DFT results

We ran r2SCANh on europium oxysulfate (Eu₂O₂(SO₄)) (space group C2/c, #15) and found that its calculated E_gap is 1.73 eV.
When CsTi3Bi5 (space group P6/mmm) is calculated with vdW-DF-cx, the isotropic shear modulus is 18.2 GPa, the effective isotropic Young modulus Y is 45.7 GPa, the Poisson's ratio of a randomly oriented polycrystal is 0.257, the elastic stiffness constant C11 is 91.5 GPa, the elastic stiffness constant C12 is 38.6 GPa and the elastic stiffness constant C13 is 15.2 GPa.
When molybdenum sesquisulfide (Mo₂S₃) (space group P2₁/m, #11) is calculated with optB88-vdW, the net magnetization is 0.00 μB per atom.
When perovskite potassium cobalt fluoride is calculated with HSE06+D3 (remark: in its own antiferromagnetic order), the net magnetization is 0.00 μB per atom.
When tantalum pentachloride (TaCl₅) (space group C2/m, #12) is calculated with revTPSS (remark: it relaxed far from the starting structure), the ΔHf is -1.35 eV per atom. When it is measured, the formation enthalpy is -859 kJ/mol, or -1.484 eV/atom (monoclinic, 298 K).
When cobalt(II,III) oxide (Co₃O₄) (space group Fd-3m, #227) is calculated with MS2 (remark: without LO-TO splitting), the highest-frequency Γ mode without LO–TO splitting is 695 1/cm. Experimentally, Co3O4 (Fd-3m) has a highest zone-centre phonon of 691 cm⁻¹ (normal cubic spinel, Raman).
When zinc molybdate (ZnMoO₄) (space group P-1, #2) is calculated with BLYP, the lattice parameter a is 7.147 Å, the lattice parameter b is 8.610 Å, the lattice parameter c is 10.170 Å, the unit-cell parameter α is 99.84 deg, the beta is 105.84 deg and the lattice angle γ is 102.39 deg.
When fluorite cadmium fluoride (space group Fm-3m, #225) is calculated with DFT-PBE, the atomic volume is 13.7 A^3/atom. When it is measured, the volume is 13.03 Å³/atom (diffraction).
When K3SmGa3B12S12I (space group P6322) is calculated with DFT-PBEsol, the lattice parameter a is 12.936 Å and the lattice parameter c is 9.159 Å. As measured, it has a = 12.921, c = 9.318 Å (293 K, diffraction).
When triphylite (lithium iron phosphate) is calculated with LAK, the lattice parameter a is 10.420 Å, the lattice parameter b is 6.018 Å and the lattice parameter c is 4.689 Å. Experiment gives it a = 10.316, b = 6.01, c = 4.699 Å (293 K, diffraction, on the paper's own axes).
We ran DFT-PBEsol on Cr2(SO4)3 (space group R-3) and found that its lattice parameter a is 8.129 Å. Experimentally, it has a = 8.124, c = 21.944 Å (diffraction).
When LiNaHSiB₃O₈ (space group P2₁/c, #14) is calculated with vdW-DF3-opt2, the ΔHf is -2.47 eV per atom.
When LuCo3B2 (space group P6/mmm) is calculated with DFT-PBE, the ΔHf is -0.52 eV per atom.
We ran DFT-r2SCAN on Al₂Co₃Si₃O₁₂ garnet and found that its Co spin moment is 2.64 Bohr magnetons.
When barium tin sulfide (BaSnS₂) (space group P2₁/c, #14) is calculated with HSE06+D3, the calculated E_gap is 2.37 eV. In experiments on BaSnS2 (P21/c), the band gap is 2.4 eV (monoclinic).
When europium gallium selenide (EuGa₂Se₄) (space group Fddd, #70) is calculated with B3LYP, the atomic volume is 28.6 A^3/atom. In the lab, EuGa2Se4 (Fddd) shows a volume of 26.18 Å³/atom (diffraction).
We ran rVV10 on cesium carbonate (Cs₂CO₃) (space group P2₁/c, #14) and found that its ΔHf is -1.88 eV per atom. Measurements on it find a formation enthalpy of -1139.7 kJ/mol (298 K).
We ran optB86b-vdW on barium iron selenide (BaFe₂Se₃) (space group Pnma, #62) and found that its calculated min. direct gap is 0.05 eV. When it is measured, the band gap is 0.25 eV (single crystal, 300 K, optical conductivity onset from reflectivity).
We ran vdW-DF2 on intermetallic SmPd₂Al₃ (space group P6/mmm, #191) and found that its lattice parameter a is 5.535 Å and its lattice parameter c is 4.325 Å. Measurements on it find a = 5.413, c = 4.2 Å (diffraction).
When rutile manganese(II) fluoride (space group P4₂/mnm, #136) is calculated with SCAN, the isotropic shear modulus is 30.7 GPa, the effective isotropic Young modulus Y is 83.8 GPa, the Poisson's ratio of a randomly oriented polycrystal is 0.364, the elastic stiffness constant C11 is 118 GPa, the elastic stiffness constant C12 is 95.2 GPa and the elastic stiffness constant C13 is 83.0 GPa. In experiments on MnF2 (P42/mnm), the shear modulus is 30.8 GPa (rutile, 298 K, Hill average from single-crystal elastic constants, ultrasonic pulse), the Poisson's ratio is 0.346 (rutile, 298 K, Hill average from single-crystal elastic constants, ultrasonic pulse), the C11 is 101.9 GPa (295 K, average of earlier room-temperature measurements), the C12 is 81.6 GPa (rutile, single crystal, ultrasonic light diffraction) and the C13 is 71 GPa (rutile, single crystal, resonance frequency).
When boron subphosphide (B₆P) (space group R-3m, #166) is calculated with r2SCAN+D4, the lattice parameter a is 5.965 Å and the lattice parameter c is 11.793 Å. Experiment gives it a = 5.984, c = 11.85 Å (boron carbide type, 300 K, X-ray diffraction).
When NiO (space group Fm-3m) is calculated with MS2, the ΔHf is -1.11 eV per atom. When NiO (Fm-3m) is measured, the formation enthalpy is -240 kJ/mol (cubic, 298 K).
We ran BEEF-vdW on thallium tantalum sulfide (TlTaS₃) (space group Pnma, #62) and found that its ΔHf is -0.83 eV per atom.
We ran HSE06+D3 on indium(III) chloride (InCl₃) (space group C2/m, #12) and found that its calculated min. direct gap is 5.05 eV.
When pyrite-type MnSe2 (space group Pa-3) is calculated with vdW-DF2, the lattice parameter a is 6.588 Å. As measured, it has a = 6.428 Å (single crystal, single-crystal X-ray diffraction).
We ran vdW-DF2 on antifluorite sodium selenide (space group Fm-3m, #225) and found that its lattice parameter a is 6.887 Å. Experimentally, it has a = 6.81 Å (fluorite, X-ray diffraction).
We ran BLYP on intermetallic LuAu₂ (space group I4/mmm, #139) and found that its ΔHf is -0.93 eV per atom.
We ran G0W0@r2SCAN, plus r2SCAN's shift by spin-orbit coupling on orthorhombic ZnSiN2 (space group Pna21) (on the r2SCAN structure) and found that its calculated min. direct gap is 5.55 eV.
We ran DFT-HSE06 on shandite-type Sn₂Co₃S₂ and found that its ΔHf is -0.30 eV per atom.
When α-phosphorus sesquisulfide (space group Pnma, #62) is calculated with DFT-PBE (remark: it relaxed far from the starting structure), the ΔHf is -0.17 eV per atom. Experimentally, P4S3 (Pnma) has a formation enthalpy of -154.4 kJ/mol (orthorhombic, 298 K).
We ran vdW-DF-cx on PbAlO(BO3) (space group Pnma) and found that its lattice parameter a is 6.807 Å, its lattice parameter b is 5.761 Å and its lattice parameter c is 8.198 Å. When it is measured, a = 6.921, b = 5.713, c = 8.021 Å (diffraction, on the paper's own axes).
We ran DFT-PBE on gillespite (FeBaSi₄O₁₀) and found that its lattice parameter a is 7.581 Å and its lattice parameter c is 16.484 Å. As measured, FeBaSi4O10 (P4/ncc) has a = 7.495, c = 16.05 Å (gillespite, X-ray diffraction).